DFT results

We ran r²SCAN on orthorhombic In2GaAsSb2 (space group Imm2) ((010) plane strained biaxially by +3.6%) and found that its average volume per atom is 32.4 Å^3/atom. Measurements on HfO2 (P21/c) find a volume of 11.53 Å³/atom (diffraction). When HfO2 (space group P42/nmc) is calculated with PET-OMat-S+D3(BJ) (machine-learned potential), the average volume per atom is 11.0 Å^3/atom. When orthorhombic Sn2GeSi (space group Pmm2) (ε_[001] = +0.5%, uniaxial) is calculated with GGA-PBE, the average volume per atom is 28.9 Å^3/atom. When orthorhombic TiWO5 (space group Amm2) is calculated with PET-OMat-S (machine-learned potential), the average volume per atom is 13.4 Å^3/atom. We ran PET-OMAD-S (machine-learned potential) on orthorhombic GaAlAsSb (space group Pmm2) and found that its average volume per atom is 25.7 Å^3/atom. When monoclinic Ta8Nb2C5 (space group C2/m) (ε_[100] = +4.5%, uniaxial) is calculated with GGA-PBEsol, the average volume per atom is 13.9 Å^3/atom. We ran DFT-LDA on ScInGa2O6 (space group R3) and found that its average volume per atom is 10.5 Å^3/atom. We ran PET-OMat-S (machine-learned potential) on tetragonal GeBiInS4 (space group I-4m2) and found that its average volume per atom is 23.5 Å^3/atom. When Ag5LiF6 (space group P-3m1) is calculated with PW91, the average volume per atom is 14.0 Å^3/atom. We ran WC on Zn2GaAl3O8 (space group R-3m) and found that its average volume per atom is 9.8 Å^3/atom. When tetragonal Tl2LiInCl6 (space group P4/mmm) is calculated with GGA-PBEsol, the average volume per atom is 25.6 Å^3/atom. We ran GGA-PBEsol on trigonal CoPd3Cu2Sn6 (space group P-3m1) (ε_[0001] = -3%, uniaxial) and found that its average volume per atom is 18.5 Å^3/atom. Experiment gives unstrained LaCuOS (P4/nmm) a volume of 17.00 Å³/atom (diffraction). When LaCuOS (space group P4/nmm) (+0.5% biaxial strain in the (110) plane) is calculated with GGA-PBE, the average volume per atom is 17.2 Å^3/atom. In experiments on BaGdAuSe3 (Cmcm), the volume is 26.25 Å³/atom (diffraction). We ran PBE+U on orthorhombic BaGdAuSe3 (space group Cmcm) and found that its average volume per atom is 27.6 Å^3/atom. When Si5GeN8 (space group Pm) (-3% biaxial strain in the (001) plane) is calculated with GGA-PBE, the average volume per atom is 10.5 Å^3/atom. When tetragonal Si3C (space group P-4m2) is calculated with GGA-PBE, the average volume per atom is 14.9 Å^3/atom. Experimentally, unstrained La2O3 (Ia-3) has a volume of 18.62 Å³/atom (diffraction). When trigonal La2O3 (space group P-3m1) ((10-10) plane strained biaxially by -1.2%) is calculated with DFT-LDA, the average volume per atom is 15.4 Å^3/atom. When rhombohedral YSc2GaN4 (space group R3m) is calculated with PET-MAD-S 1.6+D3(BJ) (machine-learned potential), the average volume per atom is 11.5 Å^3/atom. We ran GGA-PBE on rhombohedral RuNiSi4 (space group R-3m) and found that its average volume per atom is 14.3 Å^3/atom. We ran GGA-PBE on orthorhombic ZrTa3Si4 (space group Pmm2) and found that its average volume per atom is 16.6 Å^3/atom. We ran GGA-PBEsol on rhombohedral In2AlBZrO6 (space group R3m) (remark: doubtful: it relaxed to a cell whose proportions differ from the given one's by over 8%) and found that its average volume per atom is 13.1 Å^3/atom. When tetragonal W7Nb (space group P-4m2) (ε_[100] = +0.8%, uniaxial) is calculated with GGA-PBEsol, the average volume per atom is 16.2 Å^3/atom. We ran rev-vdW-DF2 on PbSi4C3Ge2 (space group P3m1) and found that its average volume per atom is 15.3 Å^3/atom. We ran GGA-PBE on rhombohedral PbZnS2 (space group R3m) and found that its average volume per atom is 27.0 Å^3/atom.